First-principles data

crystal & symmetry & system & functional & result & observed \\
\hline
CdCO$_{3}$ & Pnma & - & DFT-PBEsol & computed band gap 2.10 eV & - \\
MgZnO2 & P4/mmm & +3% biaxial strain in the (001) plane & PBE0@PBE & computed band gap 3.86 eV & Mg0.5Zn0.5O (alloy): band gap 4.5 eV (film, metastable solid solution) \\
AlGaInN$_{3}$ & Imm2 & - & SCAN & computed minimum direct energy gap 1.598 eV & - \\
NbTaC$_{2}$ & R$\bar{3}$m & +2.25% biaxial strain in the (0001) plane & DFT (LDA) & ε$_{⊥}$ (normal to the (0001) plane) -1.660 % & - \\
Pt$_{6}$RhIr & P$\bar{6}$m2 & -3.6% biaxial strain in the (0001) plane & DFT (r2SCAN) & density of states within about 0.2 eV of the Fermi energy 1.391 states/eV per atom; energy relative to the unstrained structure 71.97 meV/atom; mean in-plane stress (negative in compression) -23.96 GPa & - \\
In2GaAlP4 & P3m1 & on the lattice of In2GaAlAs4 & PBE+D3(BJ) & computed minimum direct energy gap 0.240 eV & - \\
GaInO$_{3}$ & R$\bar{3}$ & - & r2SCAN+rVV10 & volume 11.0 Å³/atom & GaInO3 (P63/mmc): volume 11.42 Å³/atom (diffraction) \\
Hf$_{2}$ZnMgO$_{6}$ & R3 & - & SevenNet-l3i5 (machine-learned potential) & formation energy from the elements -2.89 eV/atom & - \\